DFT results

We ran DFT (PBEsol) on orthorhombic ZrSiS in No. 67 (+1.6% biaxial strain in the (110) plane) and found that its cell parameter a is 4.942 Å, its lattice constant b is 5.050 Å and its lattice parameter c is 8.170 Å.

When the (100) face of orthorhombic Cd3SSe2 in No. 44 (6.5 Å thick film) is calculated with HSE06@PBE, the valence band maximum below the vacuum level is 6.30 eV.

We ran MACE-MPA-0 (machine-learned potential) on cubic Pb2AlTaO6 in No. 225 and found that its Hill-averaged Poisson ratio is 0.292, its longitudinal acoustic velocity (polycrystalline average) is 5.362 km s⁻¹, its transverse acoustic velocity vT in polycrystalline form is 2.908 km s⁻¹ and its Debye characteristic temperature from elastic data is 415.7 K.

When monoclinic In3AlGa2Se6 in No. 8 is calculated with DFT (LDA), the average electron effective mass is 0.19 m0.

We ran r2SCAN+rVV10 on the (11-20) face of rhombohedral InBP2 in No. 160 (3.6 Å thick film) and found that its electron affinity (EA) is 4.13 eV.

In the lab, undoped BiB3O6 (C2) shows a band gap of 4.55 eV (single crystal). When Sn substituting for B (Sn_B) (3-fold site) in BIBO (BiB3O6) (1 out of 12) is calculated with DFT (PBEsol), the calculated widest band gap in the vicinity of the Fermi level is 1.982 eV and the calculated energy separation between the highest filled and lowest empty states is 0.629 eV.

We ran DFT (r2SCAN) on the (100) surface of SiGe5 in I-4m2 (8.0 Å film, hydrogen-capped) and found that its electron affinity (EA) is 3.16 eV.

We ran LDA+U on AsPV2O8 in Amm2 (remark: doubtful: it includes the strain energy of another functional's geometry) and found that its E_mix (ref. PVO4 and AsVO4, both Cmcm) is 7.437 meV/atom.